Within HSE, Cs₂HgRb₂Sb₂ [R3̄m] ((0001)-plane biaxial strain: -1%) is found to have a lattice parameter a of 6.339 Å, a c-axis length of 31.83 Å, a crystal density of 3.962 g/cm3, a mean NN distance of 3.349 Å, a shortest Sb nearest-neighbour distance of 2.671 Å and a longest Sb–neighbour distance in the first coordination sphere of 2.671 Å. Within HSE, CsK2InBr4 [I4/mmm] (at 4 GPa) is found to have a lattice parameter a of 6.482 Å, a c-axis length of 12.91 Å, a crystal density of 3.952 g/cm3, a mean NN distance of 3.180 Å, a shortest K nearest-neighbour distance of 3.228 Å and a longest K–neighbour distance in the first coordination sphere of 3.244 Å. Within GGA-PBEsol, FeNi₃ [P6₃/mmc] is found to have a lattice parameter a of 4.936 Å, a c-axis length of 4.011 Å, a crystal density of 9.101 g/cm3 and a mean NN distance of 2.457 Å. C₄Nb₃ScY [Cm] ((001)-plane biaxial strain: +2.4%) was studied in r²SCAN, where its lattice parameter a equals 10.92 Å, its b-axis length equals 3.286 Å, its c-axis length equals 8.047 Å, its crystal density equals 6.044 g/cm3, its mean NN distance equals 2.194 Å and its shortest Sc nearest-neighbour distance equals 2.277 Å. BiLaRb₂Se₄ [P2/m] (at 1 GPa) was studied in r²SCAN, where its lattice parameter a equals 7.540 Å, its b-axis length equals 4.360 Å, its c-axis length equals 8.282 Å, its crystal density equals 5.343 g/cm3, its mean NN distance equals 3.090 Å and its ⟨dNN⟩ (Se site, 3-fold coordination) equals 2.994 Å. C₁₀H₁₀Br₄N₂Pt [C2/m] was studied in HSE06+D3, where its lattice parameter a equals 10.55 Å, its b-axis length equals 12.25 Å, its c-axis length equals 6.855 Å, its crystal density equals 3.227 g/cm3, its mean NN distance equals 1.347 Å and its β angle of the conventional unit cell equals 128.5 °. Au₂CoPdSn₄ [C2/m] was studied in r²SCAN, where its lattice parameter a equals 12.97 Å, its b-axis length equals 4.159 Å, its c-axis length equals 7.237 Å, its crystal density equals 10.56 g/cm3, its mean NN distance equals 2.647 Å and its β angle of the conventional unit cell equals 123.6 °. Within r²SCAN, NbRuIrCu [Pmmm] (-1.2% biaxial strain in the (001) plane) is found to have a lattice parameter a of 3.574 Å, a b-axis length of 3.875 Å, a c-axis length of 4.056 Å, a crystal density of 13.29 g/cm3, a mean NN distance of 2.636 Å and a shortest Nb nearest-neighbour distance of 2.636 Å. Within HSE, CaK2Se2 [P-3m1] is found to have a lattice parameter a of 4.756 Å, a c-axis length of 8.142 Å, a crystal density of 2.876 g/cm3, a mean NN distance of 3.096 Å, a shortest Ca nearest-neighbour distance of 3.148 Å and a longest Ca–neighbour distance in the first coordination sphere of 3.148 Å. Experimentally, MgSnF6 (R-3) has a = 5.31, c = 13.58 Å (LiSbF6 type). Within HSE, magnesium hexafluorostannate [R3̄] is found to have a lattice parameter a of 5.422 Å, a c-axis length of 13.69 Å, a crystal density of 3.672 g/cm3 and a mean NN distance of 1.972 Å. Co₃Mn [P6₃/mmc] ((0001)-plane biaxial strain: -1%) was studied in GGA-PBEsol, where its lattice parameter a equals 4.815 Å, its c-axis length equals 3.919 Å, its crystal density equals 9.780 g/cm3, its mean NN distance equals 2.398 Å, its shortest Mn nearest-neighbour distance equals 2.399 Å and its longest Mn–neighbour distance in the first coordination sphere equals 2.408 Å. As₄GeS₈ [F4̄3m] was studied in HSE, where its lattice parameter a equals 10.54 Å, its crystal density equals 3.562 g/cm3, its mean NN distance equals 2.333 Å, its shortest As nearest-neighbour distance equals 2.405 Å and its longest As–neighbour distance in the first coordination sphere equals 2.792 Å. carbon diselenide [Pbcn] (at 2 GPa) was studied in HSE06+D3, where its lattice parameter a equals 5.830 Å, its b-axis length equals 7.564 Å, its c-axis length equals 7.061 Å, its crystal density equals 3.626 g/cm3, its mean NN distance equals 1.684 Å and its average distance from the Se site to its first coordination shell equals 1.684 Å. Within r²SCAN, As₅Ga₅In₂Sb₂ [R3m] is found to have a lattice parameter a of 4.196 Å, a c-axis length of 72.00 Å, a crystal density of 5.430 g/cm3, a mean NN distance of 2.514 Å, a shortest Ga nearest-neighbour distance of 2.450 Å and a longest Ga–neighbour distance in the first coordination sphere of 2.640 Å. In the lab, C14H9I (Pnma) shows a = 23.161, b = 9.844, c = 4.833 Å (293 K, diffraction, on the paper's own axes). C₁₄H₉I [Pnma] (at 6 GPa) was studied in r2SCAN+D3(BJ), where its lattice parameter a equals 22.58 Å, its b-axis length equals 8.679 Å, its c-axis length equals 4.393 Å, its crystal density equals 2.347 g/cm3, its mean NN distance equals 1.170 Å and its shortest H nearest-neighbour distance equals 1.076 Å. Experiment gives CBr4 (C2/c) at ambient pressure a density of 3.42 g/cm³. Within HSE06+D3, CBr4 [I-42m] (at 2 GPa) is found to have a lattice parameter a of 5.442 Å, a c-axis length of 9.005 Å, a crystal density of 4.130 g/cm3, a mean NN distance of 1.924 Å, a shortest Br nearest-neighbour distance of 1.924 Å and a longest Br–neighbour distance in the first coordination sphere of 1.924 Å. Within r²SCAN, CaFeOTe [P21/m] is found to have a lattice parameter a of 4.090 Å, a b-axis length of 6.147 Å, a c-axis length of 6.836 Å, a crystal density of 4.851 g/cm3, a mean NN distance of 2.299 Å and a β angle of the conventional unit cell of 107.4 °. Within r²SCAN, CdHg4Se3STe [C2221] (+1% biaxial strain in the (010) plane) is found to have a lattice parameter a of 6.284 Å, a b-axis length of 30.32 Å, a c-axis length of 6.284 Å, a crystal density of 7.277 g/cm3, a mean NN distance of 2.642 Å and a shortest Te nearest-neighbour distance of 2.815 Å. Al₂N₄ScY [Cmmm] (at 6 GPa) was studied in HSE, where its lattice parameter a equals 6.230 Å, its b-axis length equals 8.775 Å, its c-axis length equals 3.111 Å, its crystal density equals 4.762 g/cm3, its mean NN distance equals 2.171 Å and its ⟨dNN⟩ (Y site, 6-fold coordination) equals 2.249 Å. Within r²SCAN, Ag₂Li₇Mg₅Ni₄ [Cm] ((001)-plane biaxial strain: +1%) is found to have a lattice parameter a of 18.03 Å, a b-axis length of 4.454 Å, a c-axis length of 7.492 Å, a crystal density of 3.750 g/cm3, a mean NN distance of 2.607 Å and a shortest Ni nearest-neighbour distance of 2.539 Å. When unstrained RbSe2Yb (R-3m) is measured, a = 4.137, c = 23.643 Å (single crystal, 200 K, single-crystal X-ray diffraction). RbSe₂Yb [R3̄m] ((0001)-plane biaxial strain: +1%) was studied in HSE (remark: doubtful: two programs disagree under PBEsol), where its lattice parameter a equals 4.192 Å, its mean NN distance equals 2.997 Å, its shortest Se nearest-neighbour distance equals 2.852 Å and its longest Se–neighbour distance in the first coordination sphere equals 2.852 Å. Within r2SCAN+rVV10, TiSnPtTe6 [Cm] (-3.6% biaxial strain in the (010) plane) is found to have a lattice parameter a of 14.55 Å, a b-axis length of 4.070 Å, a c-axis length of 8.764 Å, a crystal density of 7.513 g/cm3, a mean NN distance of 2.735 Å and a shortest Sn nearest-neighbour distance of 2.852 Å. When Na3O4Pu (Fmmm) is measured, a = 6.651, b = 9.634, c = 13.303 Å (298 K, diffraction, on the paper's own axes). Within GGA-PBEsol, Na₃O₄Pu [Fmmm] is found to have a lattice parameter a of 6.598 Å, a b-axis length of 9.599 Å, a c-axis length of 13.16 Å, a crystal density of 6.009 g/cm3, a mean NN distance of 2.194 Å and a shortest Na nearest-neighbour distance of 2.350 Å. Within r²SCAN, Ba₃Ge₂Si₂ [Immm] is found to have a lattice parameter a of 4.192 Å, a b-axis length of 5.092 Å, a c-axis length of 19.25 Å, a crystal density of 4.958 g/cm3 and a mean NN distance of 2.884 Å. Within GGA-PBEsol, TiCo4Cu [F-43m] is found to have a lattice parameter a of 6.501 Å, a crystal density of 8.391 g/cm3 and a mean NN distance of 2.426 Å. Within r²SCAN, Ni₄RhTa [F4̄3m] is found to have a lattice parameter a of 6.587 Å, a crystal density of 12.05 g/cm3, a mean NN distance of 2.455 Å, a shortest Ta nearest-neighbour distance of 2.732 Å and a longest Ta–neighbour distance in the first coordination sphere of 2.852 Å. Within r²SCAN, Al₂Au₂Sr [P4/nmm] is found to have a lattice parameter a of 4.487 Å, a c-axis length of 10.55 Å, a crystal density of 8.373 g/cm3 and a mean NN distance of 2.769 Å. Within GGA-PBEsol, Co₂HgRhSc₄ [R3̄m] ((0001)-plane biaxial strain: -1.2%) is found to have a lattice parameter a of 4.477 Å, a c-axis length of 22.75 Å, a crystal density of 7.584 g/cm3, a mean NN distance of 2.701 Å, a shortest Hg nearest-neighbour distance of 2.816 Å and a longest Hg–neighbour distance in the first coordination sphere of 3.247 Å. Within HSE, BeGeN₂ [I4̄2d] is found to have a lattice parameter a of 4.164 Å, a c-axis length of 8.416 Å, a crystal density of 4.990 g/cm3 and a mean NN distance of 1.790 Å. Experimentally, SiO2 (P1) has a density of 2.281 g/cm³ (α-tridymite, triclinic (pseudo-orthorhombic)). Within HSE, silica [P1] is found to have a lattice parameter a of 4.925 Å, a b-axis length of 7.094 Å, a c-axis length of 7.097 Å, a crystal density of 1.941 g/cm3, a mean NN distance of 1.611 Å and a shortest Si nearest-neighbour distance of 1.600 Å. GeIrPd [P4/nmm] was studied in r²SCAN, where its lattice parameter a equals 3.894 Å, its c-axis length equals 6.248 Å, its crystal density equals 13.01 g/cm3, its mean NN distance equals 2.413 Å, its shortest Ir nearest-neighbour distance equals 2.469 Å and its longest Ir–neighbour distance in the first coordination sphere equals 3.048 Å. Within r2SCAN+D3(BJ), ZrSn3S5Te3 [P3m1] is found to have a lattice parameter a of 3.802 Å, a c-axis length of 25.19 Å, a crystal density of 5.216 g/cm3 and a mean NN distance of 2.675 Å.